First-principles data

When Ti2IrAg (P4/mmm) is calculated with DFT-PBEsol, the volume per atom is 15.5 A^3/atom.
We ran DFT-PBEsol on In6P3Sb2As (C2/m, monoclinic) and found that its volume per atom is 23.0 A^3/atom.
We ran vdW-DF2 on AgAl4 (R-3m, rhombohedral) and found that its volume per atom is 17.7 A^3/atom.
We ran MS-B86bl on ordered Ga0.25Al0.75As (P-3m1, trigonal) and found that its volume per atom is 18.5 A^3/atom.
We ran r2SCAN+rVV10 on SrHfPdAs2 (I-4m2, tetragonal) and found that its volume per atom is 22.6 A^3/atom.
When LiNbO3 (P4mm, tetragonal) is calculated with PET-OMAD-S (machine-learned potential), the volume per atom is 12.5 A^3/atom. When LiNbO3 (R3c) is measured, the volume is 10.62 Å³/atom (300 K, diffraction).
When Sr2Ru4Ge2AsP (Amm2, orthorhombic) (+1% (100) biaxial strain) is calculated with DFT-r2SCAN, the volume per atom is 19.2 A^3/atom.
We ran DFT (LDA) on SiGe2P3 (P-1, triclinic) and found that its volume per atom is 20.1 A^3/atom.
When PtSnTe3S (P3m1, trigonal) ([11-20] axis strained uniaxially by +0.5%) is calculated with SCAN+rVV10, the volume per atom is 25.5 A^3/atom.
When PdSiTe (F-43m, cubic) is calculated with DFT-r2SCAN, the volume per atom is 21.3 A^3/atom.
We ran DFT (LDA) on CrSnO2 (P63/mmc, hexagonal) and found that its volume per atom is 12.8 A^3/atom.
When RuPd5 (P-62m, hexagonal) is calculated with SCAN+rVV10, the volume per atom is 14.5 A^3/atom.